First-principles data

With r2SCAN, we obtain for HfVN2 (space group P-3m1) a density of states at the Fermi energy of 0.358 states/eV per atom, a ⟨vF⟩ of 3.926 10⁵ m/s, a spin polarization P close to the Fermi level of 44.74 % and a largest on-site spin moment of 1.458 μ_B.
With PBE, we obtain for α-iron(III) fluoride (+3% (0001) biaxial strain, out-of-plane dimension fixed) a highest zone-center phonon frequency of the computed cell of 542.0 cm^-1, a largest on-site spin moment of 3.837 μ_B, an E(ε) − E(0) of 4.742 meV per atom and a direction-averaged in-plane stress σip (positive for tension) of 2.955 GPa. In the lab, unstrained FeF3 (rhombohedral, R-3c) shows an ordered moment of 4.45 μB (for Fe, neutron diffraction).
With PBEsol, we obtain for Ga4PAsSb2 (space group No. 8) (+1.6% isotropic strain within the (001) plane) a lattice parameter a of 13.85 Å, a lattice parameter b of 4.193 Å, a lattice constant c of 7.076 Å, a ρ of 5.170 g/cm^3, a mean nearest-neighbor separation of 2.477 Å and a shortest As–neighbor distance in the first coordination shell of 2.475 Å.
With PW91, we obtain for ordered Hf0.25Ti0.75O2 (space group No. 115) a volume per atom of 12 Å^3/atom.
With RPBE, we obtain for LaYGa2O6 (space group No. 123) an effective mass of electrons of 0.62 mₑ.
Calculations on Cd7S5Se2 (space group No. 119) ([001]–[110] shear strain: +3.38%) with PBEsol yield an effective mass of electrons of 0.09 mₑ.
Calculations on MgAlSe2I (space group No. 10) ([001]–[010] shear strain: +1.8%) with TPSS yield an E(ε) − E(0) of 0.291 meV per atom and a τ_shear of 0.185 GPa.
With GW (G0W0@PBE), we obtain for rubidium hydroxide (RbOH) (space group No. 11) (-0.75% isotropic strain within the (010) plane) a calculated energy band gap of 5.8 eV.
Calculations on cubic scandium nitride with rev-vdW-DF2 yield a N(E) within ~0.2 eV of EF of 0.024 states/eV per atom, a Hill shear modulus of 163.9 GPa, a Young's modulus (Voigt–Reuss–Hill average) of 389.6 GPa, an elastic modulus C11 of 419.6 GPa, an elastic modulus C12 of 103.0 GPa and an elastic modulus C44 of 167.7 GPa.
Calculations on CuBiS2 (space group Pnma) with PBE yield a volume per atom of 22 Å^3/atom. Measurements on it find a volume of 21.85 Å³/atom (diffraction).
With PET-OMAD-S (machine-learned potential), we obtain for Cu4Zn4AsP3 (space group No. 215) (+1.5% isotropic strain within the (001) plane) a volume per atom of 15 Å^3/atom.
With SevenNet-0 (machine-learned potential), we obtain for PbSi3Ge4 (space group P3m1) (remark: doubtful: it relaxed to a cell whose proportions differ from the given one's by over 8%) a heat of formation of 0.1 eV per atom.
Calculations on SnCdZn2O4 (space group No. 6) with PBE yield a volume per atom of 15 Å^3/atom.
With PBEsol, we obtain for Al4N3P (space group No. 156) (remark: without LO-TO splitting) a highest Γ-point phonon frequency of 746 cm^-1.
With PBEsol, we obtain for BaAg2SnSe4 (space group I222) (+3% uniaxial strain along [001]) an E(ε) − E(0) of 2.116 meV per atom and a uniaxial stress (tension positive) of 0.811 GPa.
Calculations on WMoS2Se2 (space group No. 6) (+3% isotropic strain within the (001) plane) with PBE+D3(BJ) yield a hole eff. mass (directional harmonic avg.) of 0.638 mₑ, an E(ε) − E(0) of 24.61 meV per atom and a direction-averaged in-plane stress σip (positive for tension) of 6.912 GPa.
Calculations on TlAlPAs (space group No. 160) with PBE (remark: without LO-TO splitting) yield a highest Γ-point phonon frequency of 355 cm^-1.
With PBEsol, we obtain for ZrSiC2 (space group P63mc) a calculated energy band gap of 0.6 eV.
With PET-OMat-S (machine-learned potential), we obtain for ordered Cd0.5Zn0.5P2 (space group No. 22) (at the lattice parameters of CdZnAs4) a Hill shear modulus of 18.65 GPa, a Young's modulus (Voigt–Reuss–Hill average) of 41.73 GPa, a νH of 0.119, a longitudinal acoustic velocity (polycrystalline average) of 3.553 km s⁻¹, a transverse elastic wave velocity in the polycrystal of 2.337 km s⁻¹ and a Debye temperature from elastic constants of 262.5 K.
Calculations on cubic sodium tantalate (space group No. 221) with SevenNet-0+D3(BJ) (machine-learned potential) yield a minimum optical phonon frequency ω_min at the Γ point (imaginary modes negative) of 21.86 cm^-1.
With PBEsol, we obtain for WC-type niobium nitride (space group No. 187) (at 9 GPa) a N(E) within ~0.2 eV of EF of 0.118 states/eV per atom.
With GW (G0W0@PBE), we obtain for rock-salt sodium fluoride (space group No. 225) (+2% (111) biaxial strain, out-of-plane dimension fixed) a calculated energy band gap of 10.2 eV. Experiment gives unstrained NaF (Fm-3m) a band gap of 11.5 eV.
With rev-vdW-DF2, we obtain for a sheet of WSe2 (remark: without LO-TO splitting) a highest Γ-point phonon frequency of 302 cm^-1.
With PET-MAD-S 1.6 (machine-learned potential), we obtain for rock-salt niobium monocarbide (space group No. 225) (remark: without LO-TO splitting) a highest Γ-point phonon frequency of 409 cm^-1. Experimentally, NbC (Fm-3m) has a zone-centre TO phonon of 17 THz (zone-centre optical mode, TO and LO not distinguished).